DFT results

With DFT-r2SCAN, we obtain for HgNiS2 (space group C2/m) an electronic permittivity by r2SCAN of 12.00. Calculations on MnSb2Se4 (space group #164) with r²SCAN+rVV10 yield a largest atomic moment of 4.09 μB, a magnetisation of 0.00 T and a lead of parallel spins over the best other order of -311 meV per magnetic atom. Calculations on LiEu2NiN2 (space group Pmmm) with DFT-r2SCAN yield a net moment of 2.2 μB/atom. Calculations on BiTe2 (bismuth telluride) (space group #12) with r²SCAN+rVV10 yield a density of 6.96 g/cm³, an energy above competing phases of 61 meV/atom and a cohesive energy of 2.68 eV/atom. With spin-polarised G₀W₀@HSE06 (with PBE+U's spin-orbit coupling added), we obtain for VSbO4 (space group #109) (start: HSE06) a band gap by G0W0 from HSE06 with spin-orbit coupling of 2.16 eV, a splitting of the conduction edge between the spins by G0W0 from HSE06 with spin-orbit coupling of 0.27 eV and a margin from the conduction edge up to the lowest empty d level by G0W0 from HSE06 with spin-orbit coupling of 1.14 eV. Calculations on Li2ZnB2O5 (space group #8) with DFT-HSE06 yield a theoretical least direct gap of 5.98 eV. Calculations on Li2TiN2 (lithium titanium nitride) (space group #164) with DFT-HSE06 yield a theoretical band gap of 1.9 eV. With DFT-r2SCAN, we obtain for EuMg2FeH8 (europium magnesium iron hydride) (space group #164) a density of 4.01 g/cm³, an energy above competing phases of -18 meV/atom and a cohesive energy of 2.84 eV/atom. With DFT-r2SCAN, we obtain for K2NiP2 (potassium nickel phosphide) (space group #63) a density of 2.71 g/cm³, an energy above competing phases of -35 meV/atom and a cohesive energy of 3.21 eV/atom. Calculations on Sm2Pt2Ag intermetallic (space group #127) with DFT-PBE yield a density of 11.58 g/cm³, an energy above competing phases of 23 meV/atom and a states at Fermi level of 0.59 per eV per atom. Calculations on NaFe2VS4 (space group Cm) with r²SCAN+rVV10 yield a lead of parallel spins over the best other order of -61 meV per magnetic atom. Calculations on CsBaSb (space group P4/nmm) with an optimally tuned hybrid (PBE-based, with a spin-orbit correction) yield a theoretical excess of the least direct gap over the band gap, by the optimally tuned hybrid of 0.00 eV. With DFT-r2SCAN, we obtain for Pb2BiVO6 (lead bismuth vanadium oxide) (space group #36) a net moment of 0.0 μB/atom. Calculations on Li2NbH7 (space group Amm2) with DFT-r2SCAN yield a volume of 9 Å³/atom. Calculations on LaRh2B (space group P4/nmm) (no spin) with DFT-r2SCAN yield an energy of formation of -0.7 eV/atom. Calculations on NaMn2SbTe (space group I41md) with DFT-HSE06 yield an energy of formation of -0.6 eV/atom. With DFT-r2SCAN, we obtain for LaCoSn2 intermetallic (space group #63) a shear modulus of 35 GPa and a Young's modulus of 93 GPa. Calculations on SrTa2O6 (strontium tantalum oxide) (space group #55) with DFT-PBE yield a net moment of 0.0 μB/atom. Calculations on Pd6Al2Ge (palladium aluminum germanide) (space group #189) with DFT-r2SCAN yield a density of 9.63 g/cm³, an energy above competing phases of 41 meV/atom, a cohesive energy of 4.65 eV/atom and a states at Fermi level of 0.34 per eV per atom. With r²SCAN+rVV10, we obtain for AgCuS (silver copper sulfide) (space group #63) a volume of 18 Å³/atom. Experimentally, it has a volume of 18.00 Å³/atom (diffraction). With DFT-r2SCAN, we obtain for ScZrTaB6 (scandium zirconium tantalum boride) (space group #160) a density of 7.28 g/cm³, a cohesive energy of 7.08 eV/atom and a states at Fermi level of 0.084 per eV per atom. Calculations on Te (space group I4/mmm) with DFT-PBE yield a density of 6.43 g/cm³, an energy above competing phases of 72 meV/atom, a cohesive energy of 2.34 eV/atom and a states at Fermi level of 0.54 per eV per atom. Measurements on Te (P3121) find a cohesive energy of 2 eV per atom (0 K). Measurements on Te (hcp) find a density of 6240 kg/m³. Calculations on MnBrCl2 (space group #71) with r²SCAN+U yield a largest atomic moment of 4.07 μB, a magnetisation of 0.00 T, a size of the spin polarisation at Fermi level of 0.0 % and a lead of parallel spins over the best other order of -37 meV per magnetic atom. With DFT-r2SCAN, we obtain for Nb2NiB2 (niobium nickel boride) (space group #127) a theoretical band gap of 0.0 eV. With DFT-r2SCAN, we obtain for Ti3SnB4 (titanium tin boride) (space group #166) a shear modulus of 111 GPa and a Young's modulus of 277 GPa. With PBE0, we obtain for RbTeF5 (space group I4mm) a theoretical band gap of 7.7 eV. Calculations on SrMgSbH (space group #156) with DFT-HSE06 yield a net moment of 0.0 μB/atom. With DFT-r2SCAN, we obtain for SrHPO4 (space group #1) an electronic permittivity by r2SCAN of 2.63. Calculations on TlAgS (thallium silver sulfide) (space group #11) with optB86b-vdW yield an energy of formation of -0.2 eV/atom. In experiments on TlAgS (Pnma), the formation enthalpy is -72.91 kJ/mol (298 K, EMF). With DFT-r2SCAN, we obtain for Na2OsVO6 (sodium osmium vanadium oxide) (space group #14) an energy of formation of -1.9 eV/atom. With DFT-r2SCAN, we obtain for UPt2 intermetallic (space group #139) a density of 17.65 g/cm³, a cohesive energy of 6.57 eV/atom and a states at Fermi level of 0.557 per eV per atom. Calculations on AgAuSe (silver gold selenide) (space group #63) with r²SCAN+rVV10 yield a volume of 23 Å³/atom.